Within r2SCAN+D3(BJ), orthorhombic AlB7P8 in #42 (remark: doubtful) is found to have a hole conductivity effective mass (directional harmonic mean) of 0.500 m₀.
Within PBE+D4, 10H-ZnS in P63mc (at 1.5 GPa) is found to have a calculated lowest direct band-gap energy E_dir of 2.122 eV. In experiments on ZnS (sphalerite, F-43m), the band gap is 3.8 eV (p-type).
Within DFT-PBE, tetragonal SnWSe5 in #107 is found to have a mean density of states in a window of roughly ±0.2 eV centred on EF of 0.413 states/eV per atom.
hexagonal NbSn3S8 in #187 was studied in DFT (LDA) (remark: doubtful), where its mean density of states in a window of roughly ±0.4 eV centred on EF equals 0.326 states/eV per atom.
tetragonal HfTa in #123 was studied in TPSS, where its volume equals 20 Å³/atom.
Within MACE-MPA-0 (machine-learned potential), orthorhombic HfW2TiSi8 in #38 (remark: doubtful: it relaxed to a cell whose proportions differ from the given one's by over 8%) is found to have a ΔHf of -0.3 eV atom⁻¹.
YGaInN3 in P3m1 was studied in r2SCAN+rVV10, where its effective mass of electrons equals 0.17 m₀.
tetragonal ScAu2 in #139 was studied in DFT-PBE, where its mean density of states in a window of roughly ±0.2 eV centred on EF equals 0.366 states/eV per atom and its mean Fermi speed equals 5.694 10⁵ m/s.
Within DFT-PBE, trigonal CoGe2 (cobalt digermanide) in #164 is found to have a mean density of states in a window of roughly ±0.2 eV centred on EF of 0.701 states/eV per atom, a spin polarisation of the electronic states near the Fermi level of -15.70 % and a largest local spin magnetic moment μ_spin of 0.325 μB.
tetragonal ZnPb3O4 in #99 (+1% uniaxial strain along [100], other dimensions held) was studied in PBE+D3(BJ), where its calculated lowest direct band-gap energy E_dir equals 1.805 eV.
PtNi3Si4 in Pm was studied in DFT-PBE, where its ΔHf equals -0.5 eV atom⁻¹.
Within PBE+U, orthorhombic MgGdEuP2 in #36 is found to have a largest local spin magnetic moment μ_spin of 7.040 μB.
AgIn4 in I4/mmm was studied in PET-OMat-S (machine-learned potential) (remark: doubtful: it relaxed to a cell whose proportions differ from the given one's by over 8%), where its ΔHf equals 0.0 eV atom⁻¹.
NaCl-type stannous selenide was studied in DFT (LDA), where its bulk modulus K equals 59 GPa. Measurements on SnSe (alpha-SnSe, GeS type, orthorhombic Pnma) find a bulk modulus of 31.1 GPa (synchrotron powder XRD in DAC).
Within DFT-PBE, orthorhombic HfSi2O6 in #21 is found to have a calculated density of 3.534 g/cm^3, an average nearest-neighbor distance of 1.664 Å, a unit-cell edge length a of 5.213 Å, a length of lattice vector b of 9.901 Å, a length of lattice vector c of 6.020 Å and a ⟨dNN⟩ (Hf site, 4-fold coordination) of 1.947 Å.
Within HSE06@PBE, TlNaH2O2 in Pm is found to have a calculated E_gap of 2.8 eV.